Calculated properties

In experiments on CuO (C2/c), the volume is 10.13 Å³/atom (diffraction). With r²SCAN+U, we obtain for CuO [P-1] a volume of 10.1 Å³/atom.
Calculations on Sc<sub>5</sub>CN<sub>4</sub> [I4/m] with r2SCAN yield a bulk modulus of 201 GPa.